First-principles data

1. Sr4Sn3VO12 (space group P2_1, No. 4): r2SCANh magnetic moment 0.00 μB per atom
2. HfGeO4 (space group I41/a): r2SCANh magnetic moment 0.00 μB per atom
3. AgSeO4 (space group C2/c, No. 15): DFT (r2SCAN) magnetic moment 0.00 μB per atom
4. WNiB2 (space group Pnma): DFT-PBE magnetic moment 0.00 μB per atom
5. alpha-Eu2GeS4: DFT-PBE magnetic moment 2.00 μB per atom
6. vanadium(III) oxybromide (space group R-3m, No. 166): r2SCAN+rVV10 (remark: the magnetic order is undecided) magnetic moment 0.67 μB per atom
7. USeS (space group P-62m, No. 189): DFT (r2SCAN) magnetic moment 0.00 μB per atom [experimental value: USeS (Pnma): saturation moment per atom 0.5 μB (magnetisation)]
8. Cs2MnI4 (space group I-42m, No. 121): r2SCAN+rVV10 (remark: the magnetic order is undecided) magnetic moment 0.71 μB per atom
9. MnNi3H4 (space group Pm-3m, No. 221): DFT (r2SCAN) magnetic moment 0.00 μB per atom
10. K2Hf3ZrO9 (space group C2/m): DFT (r2SCAN) magnetic moment 0.00 μB per atom
11. TiCoP (space group Pnma): DFT-PBE magnetic moment 0.00 μB per atom
12. CsPd5As3 (space group Cmcm, No. 63): DFT (r2SCAN) magnetic moment 0.00 μB per atom
13. TlCa2MnO5 (space group Ima2, No. 46): r2SCAN+U magnetic moment 0.00 μB per atom
14. Co2UO6 (space group P-31m, No. 162): r2SCAN+U magnetic moment 0.00 μB per atom
15. Li3FeSe2I2 (space group Pmc21): r2SCAN+rVV10 magnetic moment 0.00 μB per atom
16. Dy2CuO4 (space group I4/mmm, No. 139): DFT (r2SCAN) (remark: 4f moments left out) magnetic moment 0.00 μB per atom